First-principles data

[r2SCAN+U] BaMoF6 (P-1, No. 2): pressure shift rate of the highest-frequency vibrational mode = 3.0 cm-1/GPa, Gruneisen parameter of the highest phonon mode = 0.21, lowest mode gamma of vibrations at 50 cm-1 or higher = 0.15, K = 43 GPa
[r2SCAN] HfPdAs (P-62m, No. 189): pressure shift rate of the highest-frequency vibrational mode = 2.4 cm-1/GPa, Gruneisen parameter of the highest phonon mode = 1.56, lowest mode gamma of vibrations at 50 cm-1 or higher = 1.56, K = 157 GPa
[r2SCAN] Hf2N2Se (P63/mmc, No. 194): pressure shift rate of the highest-frequency vibrational mode = 2.0 cm-1/GPa, Gruneisen parameter of the highest phonon mode = 0.53, lowest mode gamma of vibrations at 50 cm-1 or higher = 0.53, K = 169 GPa
[r2SCAN] Nb2CP (P63/mmc): pressure shift rate of the highest-frequency vibrational mode = 3.8 cm-1/GPa, Gruneisen parameter of the highest phonon mode = 1.46, lowest mode gamma of vibrations at 50 cm-1 or higher = 1.15, K = 231 GPa
[r2SCAN+rVV10] Rb2SiAs2 (Ibam, No. 72): pressure shift rate of the highest-frequency vibrational mode = 9.1 cm-1/GPa, Gruneisen parameter of the highest phonon mode = 0.50, lowest mode gamma of vibrations at 50 cm-1 or higher = 0.2, K = 23 GPa
[r2SCAN] L10 MnGa (P4/mmm, No. 123): pressure shift rate of the highest-frequency vibrational mode = 5.4 cm-1/GPa, Gruneisen parameter of the highest phonon mode = 2.37, lowest mode gamma of vibrations at 50 cm-1 or higher = 1.97, K = 100 GPa
[r2SCAN+U] titanous fluoride (C2/c, No. 15): pressure shift rate of the highest-frequency vibrational mode = -10.4 cm-1/GPa, Gruneisen parameter of the highest phonon mode = -0.18, K = 11 GPa
[r2SCAN] LaRh3 (R-3m, No. 166): pressure shift rate of the highest-frequency vibrational mode = 3.8 cm-1/GPa, Gruneisen parameter of the highest phonon mode = 2.31, lowest mode gamma of vibrations at 50 cm-1 or higher = -1.1, K = 157 GPa
[r2SCAN+rVV10] 1T-palladium ditelluride: pressure shift rate of the highest-frequency vibrational mode = 2.5 cm-1/GPa, Gruneisen parameter of the highest phonon mode = 0.79, K = 59 GPa [expt.: bulk modulus 62.9 GPa (trigonal layered CdI2-type, powder, 300 K, high-pressure XRD)]
[r2SCAN+rVV10] AgBiP2Se6 (R-3, No. 148): pressure shift rate of the highest-frequency vibrational mode = 2.8 cm-1/GPa, Gruneisen parameter of the highest phonon mode = 0.14, lowest mode gamma of vibrations at 50 cm-1 or higher = 0.07, K = 23 GPa
[r2SCAN] Ba6SrZr(BO3)6 (R-3, No. 148): pressure shift rate of the highest-frequency vibrational mode = 3.2 cm-1/GPa, Gruneisen parameter of the highest phonon mode = 0.17, lowest mode gamma of vibrations at 50 cm-1 or higher = -0.08, K = 68 GPa
[r2SCAN] Ta6Co16Si7 (Fm-3m): pressure shift rate of the highest-frequency vibrational mode = 3.3 cm-1/GPa, Gruneisen parameter of the highest phonon mode = 1.64, lowest mode gamma of vibrations at 50 cm-1 or higher = 0.65, K = 244 GPa
[r2SCAN] Sb2O(SO4)2 (P41212, No. 92): pressure shift rate of the highest-frequency vibrational mode = -30.7 cm-1/GPa, Gruneisen parameter of the highest phonon mode = -0.44, K = 17 GPa
[r2SCAN] ZrNiGa (P-62m, No. 189): pressure shift rate of the highest-frequency vibrational mode = 3.3 cm-1/GPa, Gruneisen parameter of the highest phonon mode = 2.11, lowest mode gamma of vibrations at 50 cm-1 or higher = 1.2, K = 153 GPa
[r2SCAN+rVV10] hafnium(IV) sulfide (R-3m, No. 166): pressure shift rate of the highest-frequency vibrational mode = 6.7 cm-1/GPa, Gruneisen parameter of the highest phonon mode = 0.56, lowest mode gamma of vibrations at 50 cm-1 or higher = 0.08, K = 28 GPa [expt.: HfS2 (P-3m1): bulk modulus 31.9 GPa]
[r2SCAN] TlNdMo2O8 (P4/nnc, No. 126): pressure shift rate of the highest-frequency vibrational mode = 3.4 cm-1/GPa, Gruneisen parameter of the highest phonon mode = 0.19, lowest mode gamma of vibrations at 50 cm-1 or higher = -0.3, K = 52 GPa